rev-vdW-DF2 predicts that PbZnO2 in #99 (+1.6% uniaxial strain along [110]) has a calculated smallest direct gap of 1.839 eV.
PBEsol gives clinoenstatite (MgSiO3) in P21/c (+1.6% biaxial strain in the (010) plane) a calculated smallest direct gap of 4.564 eV. In experiments on unstrained MgSiO3 (enstatite, Pbca), the band gap is 8.8 eV (300 K, normal-incidence specular reflectance).
LDA predicts that ordered MoS0.5Se1.5 in #164 (+0.75% biaxial strain in the (0001) plane) has a calculated smallest direct gap of 1.413 eV.
GW (G0W0@PBE) predicts that silver metaphosphate in #160 has a calculated smallest direct gap of 3.936 eV.
GLLB-SC predicts that KLi6BiO6 in R-3m (+1% uniaxial strain along [1-100]) has a calculated smallest direct gap of 3.381 eV.
r2SCAN predicts that cubic perovskite yttrium orthoaluminate in #221 has a calculated smallest direct gap of 4.023 eV.
PW91 gives 15R-silicon carbide a calculated smallest direct gap of 3.283 eV. When SiC (cubic, F-43m) is measured, the smallest direct gap is 6.0 eV (300 K).
LDA predicts that lead sulfide in #225 (on the lattice of PbSe) has a calculated smallest direct gap of 0.313 eV. Experiment gives unstrained PbS (rocksalt, Fm-3m) a smallest direct gap of 0.41 eV (300 K).
PBEsol predicts that ordered In0.75Al0.25P in #8 has a calculated smallest direct gap of 1.054 eV. When In0.75Al0.25P (alloy, P63mc) is measured, the band gap is 2.05 eV (nanostructure, 300 K, cathodoluminescence).
GW (G0W0@PBE) gives Sn2NiPtHf2 in #160 a calculated smallest direct gap of 1.430 eV.
PBE+D3(BJ) predicts that PtHfS4 in #10 (+0.75% biaxial strain in the (100) plane) has a calculated smallest direct gap of 0.930 eV.
HSE06 predicts that ordered In0.25Ga0.25Al0.5P in #160 (-3% biaxial strain in the (0001) plane, other dimensions held) has a calculated smallest direct gap of 2.493 eV.
HSEsol predicts that ordered MgSn0.25Ge0.25Si0.5N2 in #1 has a calculated smallest direct gap of 4.032 eV.
PBE+D3(BJ) predicts that ordered Ga0.5Al0.5As0.5Sb0.5 in #160 has a calculated smallest direct gap of 0.443 eV.
HSE06@PBE predicts that K2Te in Fm-3m (+3.6% shear strain between [001] and [110]) has a calculated smallest direct gap of 2.808 eV.
r²SCAN+rVV10 predicts that NaSb in #14 (-1.6% biaxial strain in the (100) plane) has a calculated smallest direct gap of 0.847 eV. In experiments on unstrained NaSb (monoclinic, P21/c), the band gap is 0.8 eV (approximate).